Q: What does DFT (PBEsol) give for Na2CdTe2 (P3m1)?
A: The bulk modulus is 23 GPa.

Task: estimate the PET-OMAD-S (machine-learned potential) result for ordered HgS₀.₂₅Te₀.₇₅ (R3m, rhombohedral).
Answer: bulk modulus 43 GPa

Task: estimate the SOGGA result for In2BiSbTe4 (P2/m).
Answer: bulk modulus 42 GPa

Q: What does PBE0-1/3 give for MgCd₂ZnO₄ (Pm, monoclinic)?
A: The bulk modulus is 124 GPa.

Task: estimate the PET-OMat-S (machine-learned potential) result for ZrAl2Mn3 (P4/mmm) (remark: doubtful: it relaxed to a cell whose proportions differ from the given one's by over 8%).
Answer: bulk modulus 102 GPa

Q: What does SevenNet-0 (machine-learned potential) give for Y₂OS₂ (Ibam, orthorhombic)?
A: The bulk modulus is 87 GPa.

Task: estimate the DFT (PBEsol) result for BaLaN₄ (C2, monoclinic).
Answer: bulk modulus 82 GPa

Q: What does PET-OMAD-S (machine-learned potential) give for Hf2MnRh (P4/mmm)?
A: The bulk modulus is 175 GPa.

Q: What does SevenNet-l3i5+D3(BJ) (machine-learned potential) give for NbRhPb (F4̄3m, cubic)?
A: The bulk modulus is 137 GPa.

Q: What does DFT-LDA give for Sn2AsS (R-3m)?
A: The bulk modulus is 69 GPa.

Q: What does r2SCAN meta-GGA give for Ba₂Al₃NiGe₄ (C222, orthorhombic) (remark: doubtful: it relaxed to a cell whose proportions differ from the given one's by over 8%)?
A: The bulk modulus is 53 GPa.

Task: estimate the MACE-MPA-0 (machine-learned potential) result for MgScTi (P4/nmm, tetragonal).
Answer: bulk modulus 49 GPa

Q: What does DFT (PBEsol) give for NbMo4 (R-3m)?
A: The bulk modulus is 261 GPa.

Q: What does MACE-MPA-0 (machine-learned potential) give for Fe4GaAlSn2 (Pmmm) (remark: doubtful: it relaxed to a cell whose proportions differ from the given one's by over 8%)?
A: The bulk modulus is 114 GPa.

Q: What does PET-OMat-S (machine-learned potential) give for PbZn₃Te₂Se₂ (Cmm2, orthorhombic)?
A: The bulk modulus is 34 GPa.

Q: What does DFT (PBEsol) give for Zr₃AgZn₂ (P4mm, tetragonal)?
A: The bulk modulus is 106 GPa.

Q: What does SevenNet-l3i5 (machine-learned potential) give for LaCuO₂ (P6₃/mmc, hexagonal)?
A: The bulk modulus is 106 GPa.
Experimentally, LaCuO2 (delafossite, R-3m) has a bulk modulus of 154 GPa (powder, 298 K, 3rd-order Birch-Murnaghan fit, high-pressure XRD).

Task: estimate the DFT (PBEsol) result for HfNi2B2 (I4/mmm).
Answer: bulk modulus 257 GPa

Task: estimate the PET-OMat-S (machine-learned potential) result for Nb₄ZnAlN₂ (P6̄m2, hexagonal) (remark: doubtful: it relaxed to a cell whose proportions differ from the given one's by over 8%).
Answer: bulk modulus 159 GPa

Q: What does r2SCAN meta-GGA give for Ir2B3 (P63/mmc)?
A: The bulk modulus is 302 GPa.

Q: What does PET-OMat-S (machine-learned potential) give for RhSc₃S₆ (R3̄, rhombohedral)?
A: The bulk modulus is 69 GPa.

Task: estimate the DFT (PBEsol) result for SrRuP (P4/nmm, tetragonal).
Answer: bulk modulus 44 GPa

Q: What does SevenNet-0 (machine-learned potential) give for RhPt₂Cu (Pmmm, orthorhombic)?
A: The bulk modulus is 211 GPa.

Task: estimate the DFT (PBEsol) result for TiZnGa (P6̄m2, hexagonal).
Answer: bulk modulus 125 GPa

Task: estimate the DFT (PBEsol) result for Pb2Sn2HgTe5 (Cm).
Answer: bulk modulus 37 GPa

Q: What does PET-MAD-S 1.6+D3(BJ) (machine-learned potential) give for ScIn₃GaN₅ (R3m, rhombohedral)?
A: The bulk modulus is 147 GPa.

Task: estimate the DFT (PBEsol) result for InGa₂AlSb₄ (P3m1, trigonal).
Answer: bulk modulus 48 GPa

Q: What does DFT (PBEsol) give for Ti₄Ru₃In (P4/mmm, tetragonal)?
A: The bulk modulus is 195 GPa.

Q: What does DFT (PBEsol) give for zinc blende magnesium selenide (F4̄3m, cubic)?
A: The bulk modulus is 48 GPa.
Measurements on MgSe (Fm-3m) find a bulk modulus of 62.8 GPa (powder, energy-dispersive X-ray diffraction under pressure).

Q: What does PET-OMAD-S (machine-learned potential) give for ordered Mg₀.₆Zn₀.₄O (R3̄m, rhombohedral)?
A: The bulk modulus is 174 GPa.

Q: What does PET-MAD-S 1.6 (machine-learned potential) give for MgCd₃Zn₂Se₆ (P3m1, trigonal)?
A: The bulk modulus is 51 GPa.

Task: estimate the DFT (PBEsol) result for HfNi₂P₂ (I4/mmm, tetragonal).
Answer: bulk modulus 199 GPa